{"formula": "LiMnP2O7", "sg": "P21", "xc": "r²SCAN", "largest local magnetic moment (spin contribution) [μ_B]": 3.780}
{"formula": "TlAsF6", "sg": "R-3", "xc": "PBE", "remark": "doubtful", "lattice parameter a [angstrom]": 5.809, "unit-cell edge length c [angstrom]": 15.90}
{"formula": "TiSi2O6", "sg": "C2", "case": "+1.6% biaxial strain in the (001) plane, other dimensions held", "xc": "rigid-ion Morse (force field)", "strain energy per atom [meV per atom]": 1.547, "average in-plane stress (tensile positive) [GPa]": 1.044}
{"formula": "Ga4NP2As", "sg": "Amm2", "case": "at a pressure of 8 GPa", "xc": "PBEsol", "lattice parameter a [angstrom]": 3.609, "lattice parameter b [angstrom]": 7.331, "unit-cell edge length c [angstrom]": 10.28, "density ρ [g cm⁻³]": 5.250, "nearest-neighbor distance averaged over all atoms [angstrom]": 2.126}
{"formula": "Sn2TiZrO6", "sg": "P4/mmm", "xc": "SevenNet-l3i5 (machine-learned potential)", "formation energy from the elements [eV/atom]": -2.21}
{"formula": "NbWAsP3", "sg": "Cm", "case": "under biaxial strain of +1.2% in the (001) plane", "xc": "PBE", "density of states N(E) averaged over approximately EF ± 0.2 eV [states/eV per atom]": 0.435}
{"formula": "Th2Al", "sg": "I4/mcm", "xc": "r²SCAN", "wavenumber of the lowest-lying optical phonon at the Brillouin zone centre (negative if imaginary) [1/cm]": 70.20}
{"formula": "NiTi", "sg": "P21/m", "xc": "PW91", "density of states N(E) averaged over approximately EF ± 0.2 eV [states/eV per atom]": 0.645, "average Fermi velocity [10⁵ m/s]": 2.108}
{"formula": "HfMoN2", "sg": "P-3m1", "xc": "PET-OMAD-S (machine-learned potential)", "atomic volume [Å³ per atom]": 10.7}
{"formula": "TiGeSi4N8", "sg": "Pm", "xc": "PBEsol", "average nearest-neighbor distance at the 4-coordinate Ti site [angstrom]": 1.885}
{"formula": "NiAs-type MoN", "case": "+1.5% shear deformation between [0001] and [11-20]", "xc": "PBE", "remark": "doubtful: the run may have ended in a false, metastable or unconverged electronic or spin state", "density of states N(E) averaged over approximately EF ± 0.2 eV [states/eV per atom]": 0.471, "average Fermi velocity [10⁵ m/s]": 7.863}
{"formula": "Si5C4Ge", "sg": "I-4", "case": "-0.5% biaxial strain in the (001) plane", "xc": "rev-vdW-DF2", "computed smallest direct gap [eV]": 1.033}
{"formula": "HfZr3O8", "sg": "Pmm2", "case": "under biaxial strain of -1% in the (100) plane", "xc": "PBEsol", "remark": "doubtful", "hole effective mass mh* harmonically averaged over directions [m0]": 1.587}
{"formula": "Ni4TiZrSi4", "sg": "Cmmm", "xc": "optB88-vdW", "formation energy from the elements [eV/atom]": -0.66}
{"formula": "purple plague (AuAl2)", "sg": "Fm-3m", "case": "at a pressure of 4 GPa", "xc": "EAM (force field)", "atomic volume [Å³ per atom]": 18.8, "expt.": "AuAl2 (Fm-3m) at ambient pressure: volume 18.00 Å³/atom (diffraction)"}
{"formula": "In7P5As2", "sg": "C2", "case": "ordering with C2 symmetry, 52% of pairs unlike", "xc": "SCAN", "remark": "doubtful: it includes the strain energy of another functional's geometry", "energy relative to the C2 ordering with 48% unlike pairs [meV per atom]": -1.270}
{"formula": "AlB3N2P2", "sg": "Pmm2", "xc": "PBE+D3(BJ)", "formation energy from the elements [eV/atom]": -0.20}
{"formula": "alpha-GeTe", "sg": "R3m", "case": "-2% biaxial strain in the (0001) plane", "xc": "PET-OMat-S (machine-learned potential)", "remark": "without LO-TO splitting", "highest-frequency Γ mode without LO–TO splitting [1/cm]": 158, "expt.": "unstrained GeTe (rhombohedral, R3m): highest zone-centre phonon 122 cm⁻¹ (A1 mode, Raman)"}
{"formula": "Fe6MnPt", "sg": "P4/mmm", "xc": "PET-OMat-S (machine-learned potential)", "G_VRH [GPa]": 68.21, "aggregate Young's modulus Y (VRH) [GPa]": 178.7, "C11 [GPa]": 263.4, "C12 [GPa]": 66.98, "C13 [GPa]": 135.3, "C33 [GPa]": 206.8}
{"formula": "InGaAlAs3", "sg": "P3m1", "xc": "HSE06", "computed bandgap [eV]": 0.79}
{"formula": "NbCoAl10", "sg": "R-3", "xc": "PET-OMat-S (machine-learned potential)", "formation energy from the elements [eV/atom]": -0.16}
{"formula": "MgZnSSe", "sg": "P3m1", "xc": "PET-OMat-S (machine-learned potential)", "atomic volume [Å³ per atom]": 23.4}
{"formula": "In4NPSb2", "sg": "R3m", "xc": "PBE", "atomic volume [Å³ per atom]": 28.6}
{"formula": "ScBi2BO6", "sg": "R3", "xc": "PBEsol", "computed smallest direct gap [eV]": 3.425}